First-principles data

CdSe6Zn5 (C222)
functional: PBE0
calculated largest gap near EF: 2.783 eV
calculated energy gap between occupied and unoccupied states: 2.783 eV
measured: CdSe6Zn5 (alloy, F-43m): band gap = 2.43 eV (295 K, free-exciton photoluminescence)

Mo2S8TiW (Pmm2)
functional: HSE03
DOS within ~0.4 eV of EF: 0.209 states/eV per atom

As3Sc2Ti (I4/mmm), (110) facet, 8.0-Å-thick slab
functional: WC
remark: doubtful: it includes the strain energy of another functional's geometry
surface formation energy: 0.77 J/m^2

Ba2CaS3 (P-3m1), cesium-on-barium substitution, 1 in every 8 substituted
functional: r2SCAN
unit-cell edge length a: 4.382 Å
c: 10.85 Å
average distance from the dopant site to its 6 nearest neighbors: 3.339 Å
relative change in volume per atom: 1.636 %

Fe2Ge, (110) surface slab, roughly 11 angstroms thick
functional: LDA
DOS within ~0.2 eV of EF: 0.771 states/eV per atom
spin polarization around the Fermi energy: -32.55 %
largest local magnetic moment (spin contribution): 2.288 Bohr magnetons

β-magnesium molybdate, phosphorus-on-magnesium substitution (site 1 of 2), 12.5% P-doped
functional: r2SCAN
remark: doubtful
calculated largest gap near EF: 1.771 eV
measured: MgMoO4 (C2/m): optical gap = 4.97 eV (the energy at which the edge's Urbach tails converge, from 100 to 500 K, by optical absorption, on a single crystal)

In2SnTi5 (I4/mmm), (100) facet, 8.3-Å-thick slab
functional: HSE06
DOS within ~0.2 eV of EF: 0.768 states/eV per atom

ordered Mg0.5Zn0.5TiPd2 (R-3m), neutral vacancy on the palladium sublattice (14-fold site), simulation box of 32 atoms
functional: HSE06
DOS within ~0.4 eV of EF: 0.579 states/eV per atom

FeNi7 (I4/mmm), neutral H interstitial, 32-atom cell
functional: r2SCAN
remark: doubtful: the average over energy may be far from the value at the Fermi level itself, and can even change the other way
spin polarization around the Fermi energy: -67.71 %

ordered Hf0.75Zr0.25CoNiZn (P-43m)
functional: r2SCAN
atomic volume: 13.4 Å^3/atom

Ca2PN3 (Cmce)
functional: HSE06
unit-cell edge length a: 5.182 Å
b-axis length: 10.31 Å
c: 11.24 Å
mass density: 3.388 g cm⁻³
average distance from each atom to its closest neighbor: 1.902 Å
shortest interatomic contact: 1.618 Å
measured: a = 5.199, b = 10.315, c = 11.283 Å (single crystal, 293 K, single-crystal X-ray diffraction, on the paper's own axes)

ordered W0.5Mo0.5S0.5Se1.5 (Pm), free-standing 2D crystal, thickness 1 layer
functional: r2SCAN
remark: doubtful
IP: 5.73 eV